According to HISS+SOC, a MgCd2Zn2S5(010) slab [Imm2] (7.9 Å slab) has a theoretical lowest direct band-gap energy E_dir of 3.542 eV.

At the DFT-PBEsol level, a RbNbS3(010) slab [Cmc21] (6.1 Å slab) shows a theoretical lowest direct band-gap energy E_dir of 0.205 eV.

At the AM05 level, a Rb2PdH4(100) slab [I4/mmm] (12.0 Å slab) shows a theoretical lowest direct band-gap energy E_dir of 2.718 eV.

At the DFT-HSE06 level, a Cu2HfS3(110) slab [C2/m] (10.8 Å slab) shows a theoretical lowest direct band-gap energy E_dir of 1.828 eV.

According to r2SCAN+SOC, the (100) surface of BaMgAsF [P4/nmm] (8.7 Å film) has a theoretical lowest direct band-gap energy E_dir of 1.723 eV.

Measurements on bulk YTaO4 (C2/c) find a band gap of 5.0 eV (transmittance). According to MS2, the (110) surface of YTaO4 [I41md] (4.9 Å film) has a theoretical lowest direct band-gap energy E_dir of 4.649 eV.

According to HSE12s, the (100) surface of BaO4 [C2/c] (4.9 Å film) has a theoretical lowest direct band-gap energy E_dir of 0.905 eV.

At the DFT-HSE06 level, a barium cuprate(10-10) slab [P3121] (6.5 Å slab) shows a theoretical lowest direct band-gap energy E_dir of 1.429 eV.

According to r2SCAN+D3(BJ)-ATM, a CaIn2Ge2(11-20) slab [P-3m1] (4.4 Å slab) has a theoretical lowest direct band-gap energy E_dir of 0.560 eV.

At the GW (G₀W₀@r2SCAN) level, half-Heusler VRuSb [F-43m] shows a theoretical lowest direct band-gap energy E_dir of 1.508 eV.

According to HLE17, a slab cut parallel to the (10-10) plane of Na3Ba3As2Bi (~7 Å thick, indexed on the ordered crystal's axes) has a theoretical lowest direct band-gap energy E_dir of 0.689 eV.

At the HSE06+D3(BJ) level, a sheet of TeAsCl [P63mc] (2 layers) shows a theoretical lowest direct band-gap energy E_dir of 1.065 eV and a directionally averaged hole effective mass (harmonic mean) of 0.815 m_0.